First-principles data

Task: estimate the DFT-r2SCAN result for a neutral missing oxygen atom (VO) in NdCu₃Ni₄O₁₂ [Im3̄] (remark: 4f moments left out).
Answer: change in net spin moment caused by a single vacancy 0.00 Bohr magnetons

Task: estimate the DFT-PBEsol result for WCrSi [I4/mmm].
Answer: modulus of rigidity 120 GPa and E-modulus 305 GPa

Task: estimate the DFT-r2SCAN result for Ti₁₉AsS₃₆ [P3̄m1].
Answer: modulus of rigidity 33 GPa and E-modulus 79 GPa

Q: What does DFT-r2SCAN give for the NaSr₄O₄F (001) surface [I4/m]?
A: The surface formation energy is 0.58 J m⁻².

Q: What does r2SCAN+rVV10 give for the (100) surface of Ir(HF2)3 [Im-3]?
A: The surface formation energy is 0.10 J m⁻².

Q: What does r2SCAN+U give for Bi₂Fe₄O₉ [Pbam]?
A: The surface oxygen vacancy formation energy is 2.36 eV.

Task: estimate the r2SCAN+U result for GaCrMo₂O₈ [Cmm2].
Answer: B_0 232 GPa

Task: estimate the DFT-r2SCAN result for a neutral Mn vacancy in Mg6VMn3Fe5H30 [P1].
Answer: change in net spin moment caused by a single vacancy 5 Bohr magnetons

Task: estimate the r2SCAN+U result for Cs₃Mo₂O₈ [C2/m] (remark: the magnetic order is undecided).
Answer: site magnetic moment (max.) 0.43 Bohr magnetons, magnetization 0.04 T and E(lowest non-FM order) − E(FM) 0.0 meV per magnetic atom

Task: estimate the revTPSS result for Pt3Au3Zn2Al4 [P-3m1].
Answer: calculated band gap 0.00 eV

Task: estimate the DFT-r2SCAN result for VFePt2 [P4/mmm].
Answer: density 14.60 g/cc, energy relative to competing phases 11 meV per atom, cohesive energy 5.71 eV per atom and density of states at the Fermi level 0.41 per eV per atom

Task: estimate the DFT-r2SCAN result for the LiPrO₂ (110) surface [P2₁/c].
Answer: surface formation energy 0.96 J m⁻²

Q: What does DFT-r2SCAN give for Cr5Al8 [I4/m]?
A: The V/N is 14.8 A^3/atom.
Experiment gives Cr5Al8 (R3m) a volume of 14.25 Å³/atom (diffraction).

Task: estimate the DFT-HSE06 result for ScVO4 [Cmcm].
Answer: formation energy per atom -3.01 eV per atom

Task: estimate the the study of a defect (r2SCAN, against HSE06's band edges) result for an interstitial hydrogen atom (Hᵢ) in MgZnTe₂ [I4̄2d].
Answer: energy of formation of the defect with the Fermi energy at the gap centre, in the growth limit that favours it 1.91 eV

Q: What does DFT-r2SCAN give for the Mn₄GeAs (001) surface [P4mm]?
A: The surface formation energy is 0.89 J m⁻².

Task: estimate the r2SCAN+rVV10 result for PdInTe₄ [P2/m].
Answer: calculated band gap 0.00 eV

Task: estimate the r2SCAN+rVV10 result for the Be₃ZnPo₄ (112̄0) surface [P3m1].
Answer: ionization potential 5.03 eV

Task: estimate the DFT-r2SCAN result for V₇Mn₆Fe₂ [P4/mmm].
Answer: density 6.77 g/cc, energy relative to competing phases 12 meV per atom, cohesive energy 4.29 eV per atom and density of states at the Fermi level 0.53 per eV per atom

Task: estimate the DFT-r2SCAN result for CaRhO3 [P21/m].
Answer: modulus of rigidity 76 GPa and E-modulus 197 GPa

Q: What does HSE06+D3 give for CsNaLiCuTe₂ [P4̄m2]?
A: The calculated band gap is 1.74 eV.

Task: estimate the DFT-r2SCAN result for the tetragonal thallium indium ditelluride (110) surface.
Answer: surface formation energy 0.16 J m⁻²

Task: estimate the DFT-r2SCAN result for VMoTc₂ [Fm3̄m].
Answer: B_0 273 GPa

Task: estimate the DFT-r2SCAN result for RbYU₂O₈ [R3̄m].
Answer: V/N 14.1 A^3/atom